DFT results

Compound & Space group & Case & Theory & Remark & Result & expt. \\
\hline
wurtzite AlN with Mg on 8.33% of the cation sites and Si on 8.33% of the cation sites & - & (0001) film at -2% biaxial strain, one quasi-random Al40Mg4Si4N48 cell, single domain & DFT-LDA & not checked against measurements & elastic tensor component C11 416 GPa; elastic tensor component C12 169 GPa; elastic tensor component C13 115 GPa; elastic tensor component C33 408 GPa; elastic tensor component C44 102 GPa & - \\
InGaZnO4 (amorphous, low density, 5.53 g/cm³) & - & In atom (bonded to 5 O; 3.08 Å from the defect) at an O vacancy (charge +2; the missing O was bonded to 3 In and 1 Ga; nearest metals Ga at 2.1 Å, In at 2.4 Å, In at 2.4 Å, In at 2.6 Å and In at 3.1 Å) & r2SCAN meta-GGA & such values missed their lab check, which had only other elements; a learned potential made the glass & ¹¹⁵In quadrupolar coupling constant C_Q -214 MHz; asymmetry η_Q of the quadrupole coupling tensor 0.03 & - \\
A-La2O3 & - & point defect Sc_La & DD-RSH-CAM & the carriers may be the host's own; a charge may not be stable & q_max (stable charge states) 2 e & - \\
B + Na system (two neutral atoms in free space) & - & lowest electronic state found, relative to the separate atoms & scalar-relativistic r2SCAN & not checked against measurements & energy relative to the separated atoms at R = 2 Å -0.411 eV; energy relative to the separated atoms at R = 2.2 Å -0.915 eV & - \\
Mo & Im-3m, #229 & freestanding 0.73 nm (111) film, 8 atomic layers, with 5.8 Cl atoms/nm² adsorbed in an ordered layer on the top face, 300 K, current along [1-21] & r2SCAN meta-GGA & not checked against measurements & Sharvin conductance per width G_Sh/W at a Fermi-level offset of -0.2 eV 5.69 G₀/nm; Sharvin conductance per width G_Sh/W at a Fermi-level offset of -0.1 eV 5.87 G₀/nm; Sharvin conductance per width G_Sh/W at a Fermi-level offset of +0.1 eV 5.00 G₀/nm; Sharvin conductance per width G_Sh/W at a Fermi-level offset of +0.2 eV 3.28 G₀/nm & - \\
amorphous mixed oxide of indium, gallium and zinc in the atomic proportions 3:1:1 & - & O atom (bonded to 3 In and 1 Zn; 2.93 Å from the defect) at an O vacancy holding one H (charge +1; as H on metal; the missing O was bonded to 2 In and 1 Ga; nearest metals Ga at 1.6 Å, In at 2.2 Å, In at 2.6 Å, In at 3.2 Å and In at 3.6 Å) & LAK on r2SCAN geometries & such values missed their lab check; a learned potential made the glass; the sign means little, as η is near 1 & ¹⁷O quadrupolar coupling constant C_Q -2.16 MHz & - \\
cluster of 6 Cu atoms on α-cristobalite SiO2(101) terminated by 2.4 OSi(CH3)3 and 2.4 OH groups per square nanometer & - & lowest form found, unreacted with the surface & DFT (PBEsol) & the same calculation in r2SCAN+rVV10 missed its lab check; an atom lies within the surface; may include a change of the surface itself; includes the cost of raising sunken adatoms to the surface & binding energy per atom relative to isolated adatoms (positive = bound) 1.84 eV; reaction energy for cluster(N) → cluster(N−1) + isolated adatom, all adsorbed 2.59 eV & - \\
reaction WCl5(g) + 3/2 Si3H8(g) → WSi2(s) + 5/2 SiCl2(g) + 6 H2(g) & - & - & r2SCAN+rVV10//rev-vdW-DF2 & this method missed its lab check, putting depositions too far uphill & ΔE_rxn (electronic) -0.66 eV; free energy change of the reaction at 200 °C, 1 bar of each gas -4.20 eV; free energy change of the reaction at 300 °C, 1 bar of each gas -4.86 eV; free energy change of the reaction at 400 °C, 1 bar of each gas -5.52 eV & - \\
the gas-phase reaction HCl + Si(CH3)(OSiH3)3 → CH4 + SiCl(OSiH3)3 & - & second reactant: a molecular model of a methyl; surface modeled: a low-k organosilicate & ωB97X-D3(BJ) & - & ΔS‡ (298 K, 1 bar, singlet path, vs. separated reactants) -160.1 J/(mol K); change in zero-point energy on going from the free reactants to the singlet transition state 10.8 kJ/mol & - \\
In-doped tetragonal (P42/nmc) ZrO2 with In on 6.25% of cation sites and compensating vacancies on 1.56% of O sites & - & clamped to the polar phase's (111) plane at +2% biaxial strain, in its own lowest orientation, one quasi-random Zr30In2O63 cell & r2SCAN meta-GGA & not checked against measurements; the tetragonal cell is distorted, and is tetragonal only on average & min(a_pc, b_pc, c_pc) 5.132 angstrom; pseudocubic lattice parameter b_pc, with a_pc ≤ b_pc ≤ c_pc 5.136 angstrom; longest pseudocubic lattice constant 5.265 angstrom & - \\
Cu2O(100) with 5.6 bridging OH per nm² (a model of copper's native oxide) & - & inhibitor layer of 3-hexyne (bound by hexyne + H* → C6H11*), 1.43 nm² cell, 0.7 molecules per nm² & r2SCAN+rVV10 & this layer may not form & highest occupied state of the slab referenced to the vacuum level -4.09 eV; vacuum-referenced conduction band minimum (CBM) of the slab -2.94 eV & - \\
amorphous mixed oxide of indium, gallium and zinc in the atomic proportions 1:2:1 & - & O atom (of a hydroxyl; neighbours In at 2.12 Å (which has 6 O), In at 2.31 Å (6 O); H at 0.967 Å; 0.97 Å from the defect) at interstitial H (charge +1; as a hydroxyl; nearest metals In at 2.7 Å, Ga at 2.9 Å, In at 2.9 Å, Ga at 3.2 Å and Ga at 3.3 Å), 1 eV broadening, energy scale calibrated to ZnO's measured peak & r2SCAN with half a core hole & such values missed their lab check; a learned potential made the glass; includes a lasting rearrangement of the glass & onset energy of the oxygen K-edge NEXAFS spectrum at the 0.25 Mb level 533.15 eV; absorption-weighted mean photon energy ⟨E⟩ at the O K edge from 528 to 548 eV 539.66 eV; O K-edge XANES peak energy (peak 1 of 5) 534.6 eV; O K-edge XAS peak position (peak 2 of 5) 536.6 eV; O K-edge XANES peak position (peak 3 of 5) 537.9 eV; O K-edge XANES peak energy (peak 4 of 5) 541.0 eV & - \\
atomic Cl adsorbed on Al-terminated θ-CuAl2(001) precovered with 13.7 O per nm² & - & 1.46 nm² cell & rev-vdW-DF2 & the surface itself rearranges; the layer rearranges into a lower form than its reference; the layer has a lower arrangement that the search missed; may include a further rebuilding of the surface & net Bader charge of the adsorbate -0.82 e; change in surface work function after adsorption 0.10 eV; highest harmonic vibrational frequency of the adsorbate 263 cm^-1 & - \\
reaction HI* + F* → HF* + I* on Ru(0001) precovered with 11.8 O per nm² & - & 1.02 nm² cell & r2SCAN+rVV10//rev-vdW-DF2 & not checked against measurements & reaction energy relative to isolated adsorbed species, without coadsorbate interactions -1.31 eV & - \\
[MoCl(OH)3(H2O)2]⁰(aq) & - & distorted octahedral, triplet & ωB97M-V/SMD//B3LYP-D4 with no outer waters & - & Mo-Cl bond order (Wiberg) 0.62; smallest Mo–O(hydroxide) Wiberg bond index (WBI) 0.75; highest WBI among the Mo–OH bonds 0.87; minimum Mo–water Wiberg bond order 0.22; largest Mo–O(water) Wiberg bond index 0.28 & - \\
rutile TiO2 with 1 Ge for Ti in 8 formula units & - & (001) film at -2% biaxial strain, space group C2/m, the ideal rutile cell's axes a ≤ b & PBEsol on r2SCAN+rVV10 geometries & not checked against measurements & mean Z*_aa(O) -3.07 e; bb component of the Born effective charge tensor averaged over O sites -3.07 e; mean Z*_cc(O) -3.54 e & - \\
gas-phase dissociative electron attachment e⁻ + Ru(acac)2 → Ru(acac) + acac⁻ & - & acac: acetylacetonato & B2GP-PLYP-D3(BJ)//ωB97X-D3(BJ) & not checked against measurements; a ground state's spin is unsure & thermochemical onset at 0 K 1.88 eV & - \\
inward diffusion of F at the Rh(111) surface & - & 1.8 F atoms/nm², from its most stable site on the surface to that 2.15 to 4.3 Å deep & r2SCAN+rVV10 + harmonic transition-state theory on rescaled rev-vdW-DF2 geometries and vibrations & not checked against measurements; the slab may have a lower magnetic state; the saddle leads to a state with a displaced host atom & base-10 logarithm of the rate constant in s⁻¹ at 200 °C -62.7; base-10 logarithm of the rate constant in s⁻¹ at 300 °C -49.7; base-10 logarithm of the rate constant in s⁻¹ at 400 °C -40.6 & - \\
β-Si3N4(0001) slab carrying 6.0 OH and 6.0 NH surface groups per nm² & - & reaction Ru(acac)2(CO)2 → Ru(acac)2(CO)* + CO (Ru(acac)2(CO)2 = bis(acetylacetonato)dicarbonylruthenium), 1.50 nm² cell & optB88-vdW//r2SCAN+rVV10 & r2SCAN+rVV10 missed its lab check on barriers; a lower path may exist; the saddle may be that of another motion; the slab has a lower form & activation barrier from the adsorbed state 2.02 eV; transition-state energy referenced to the reactants at infinite separation 0.95 eV & - \\
skutterudite LaOs4Sb12 & - & - & r2SCAN meta-GGA & - & length of lattice vector a 9.367 angstrom & a = 9.309 Å (filled skutterudite, powder X-ray diffraction) \\
one Ta atom on free-standing monolayer 1H-MoS2 with O in place of one S of the upper face & - & where it lands from below & r2SCAN+rVV10 & this method missed its lab check & Δz from the sheet mid-plane (positive upward) -2.44 angstrom & - \\
one Hf atom replacing one Si atom 4.1 Å under the Si-terminated (10-12) face of NbSi2 & - & - & BEEF-vdW on rescaled rev-vdW-DF2 geometries & the same calculation in rev-vdW-DF2 missed its lab check on pure metals & substitution energy of Hf for Si relative to bulk Hf and bulk Si 1.51 eV & - \\
an isolated pair of neutral Cu and Pd atoms & - & lowest electronic state found, spin-unrestricted & scalar-relativistic r2SCAN & - & net number of unpaired electrons at 2.2 Å 1 & - \\
the reaction CH3NCH* → CH3NC* + H* on Al-terminated γ-TiAl(110) & - & - & RPBE//rev-vdW-DF2 & not checked against measurements & reaction energy relative to isolated adsorbed species, without coadsorbate interactions -0.39 eV & - \\